DFT results

Within PBE, karrooite (MgTi2O5) (Cmcm) is found to have a formation enthalpy of -3.03 eV per atom. When MgTi2O5 (Cmcm) is measured, the formation enthalpy is -2509 kJ/mol (298 K, NIST-JANAF thermochemical tables). Within PBEsol, HgMg<sub>5</sub>SSe<sub>3</sub>Te<sub>2</sub> (Cm) (ε<sub>biax</sub> = -1.2% in the (100) plane) is found to have a V/N of 27.8 Å^3/atom. As<sub>2</sub>Fe<sub>2</sub>O<sub>7</sub>Rb<sub>2</sub> (Imm2) was studied in r2SCAN, where its largest local magnetic moment (spin contribution) equals 3.950 μB. NbO<sub>5</sub>Ta (Pm) (uniaxial strain ∥ [001]: +1.5%) was studied in HSE06@PBE, where its computed band-gap energy equals 3.74 eV. Within rev-vdW-DF2, AlBi2FeO6 (#25) ((001)-plane biaxial strain: +2%) (remark: not the ground state; doubtful) is found to have a m<sub>e</sub>* of 2.28 m_e. Co (Fm-3m) was studied in WC, where its K<sub>0</sub> equals 246 GPa. Experimentally, it has a bulk modulus of 182 GPa (300 K). A sheet of AlGaSe<sub>2</sub>Te<sub>2</sub>Tl<sub>2</sub> was studied in PBEsol (remark: doubtful), where its ionization energy equals 5.51 eV. P<sub>4</sub>TlY<sub>3</sub>Zn (P-43m) (ε<sub>biax</sub> = +0.8% in the (001) plane) was studied in WC, where its ΔE vs. the undeformed cell equals 0.728 meV per atom and its mean in-plane stress σ<sub>∥</sub> (positive = tensile) equals 0.494 GPa. LaHg2 (P6/mmm) (-1% biaxial strain in the (0001) plane) was studied in r²SCAN+SOC, where its N(E) within ~0.2 eV of E<sub>F</sub> equals 0.744 states/eV per atom and its average Fermi velocity equals 4.774 10⁵ m/s. AuCd<sub>4</sub> (Ccce) was studied in r2SCAN (remark: doubtful), where its N(E) within ~0.2 eV of E<sub>F</sub> equals 0.307 states/eV per atom. Within PBE, N<sub>3</sub>Nb<sub>2</sub>Ta (C2/m) (at 7.5 GPa) is found to have a lattice parameter a of 5.409 Å, a b-axis length of 9.244 Å, a c-axis lattice parameter of 5.366 Å, a ρ<sub>calc</sub> of 10.70 g/cm^3 and an avg. NN distance r<sub>NN</sub> of 2.168 Å. Within GW (G0W0@PBE), CdTe is found to have a computed band-gap energy of 1.20 eV. As measured, it has a band gap of 1.45 eV (bulk). O<sub>8</sub>V<sub>3</sub>W (C2/m) was studied in BLYP (remark: doubtful: it includes the strain energy of another functional's geometry), where its formation enthalpy equals -2.41 eV per atom. AsGaInP (P3m1) (ε<sub>biax</sub> = +1% in the (11-20) plane) was studied in PBEsol, where its lattice parameter a equals 4.092 Å, its c-axis lattice parameter equals 6.771 Å, its ρ<sub>calc</sub> equals 4.952 g/cm^3, its avg. NN distance r<sub>NN</sub> equals 2.441 Å, its shortest As–neighbor distance in the first coordination shell equals 2.487 Å and its longest center-to-vertex distance in the As coordination polyhedron equals 2.654 Å. Within r²SCAN+rVV10, a sheet of CeTe3 (-1% biaxial strain in its plane) is found to have a largest local magnetic moment (spin contribution) of 0.843 μB. Within LDA, GeSSe (P3m1) is found to have a N(E) within ~0.2 eV of E<sub>F</sub> of 0.220 states/eV per atom. Within PBEsol, AlO<sub>4</sub>Ta (C2/c) (ε<sub>biax</sub> = +1.5% in the (001) plane) is found to have a m<sub>e</sub>* of 2.75 m_e. Al<sub>2</sub>GaN<sub>3</sub> (P3m1) (ε<sub>biax</sub> = +2% in the (11-20) plane) was studied in HSE06@PBE, where its computed smallest valence-to-conduction band gap at the same k-point equals 3.922 eV. As measured, Al2GaN3 (alloy, P63mc) has a band gap of 4.87 eV (film, optical transmittance and reflectance). Within PBEsol, CrMnO<sub>4</sub> (Cmmm) is found to have a lattice parameter a of 6.206 Å, a b-axis length of 6.212 Å, a c-axis lattice parameter of 2.852 Å, a ρ<sub>calc</sub> of 5.163 g/cm^3 and an avg. NN distance r<sub>NN</sub> of 1.876 Å. Within SevenNet-l3i5 (machine-learned potential), BiNbO<sub>8</sub>Sr<sub>4</sub> (C2/m) is found to have a formation enthalpy of -2.44 eV per atom. rock-salt LaN (Fm-3m) was studied in PBE, where its polycrystalline longitudinal sound velocity equals 5.597 km s⁻¹, its speed of sound (shear waves, polycrystal) equals 3.152 km s⁻¹ and its elastic-constant Debye temperature T<sub>D</sub> equals 393.4 K. In experiments on LaN (Fm-3m), the Debye temperature is 300 K (calorimetric). Cs<sub>3</sub>F<sub>12</sub>KMn<sub>2</sub> (P-4m2) was studied in PBE+U, where its V/N equals 20.2 Å^3/atom. MgZn4CoO6 (P3m1) was studied in PBE (remark: not the ground state), where its computed band-gap energy equals 0.00 eV. Within PBE, GeNiZr (F-43m) (using the TiNiGe cell parameters) is found to have a second-order elastic constant C<sub>44</sub> of 100.5 GPa.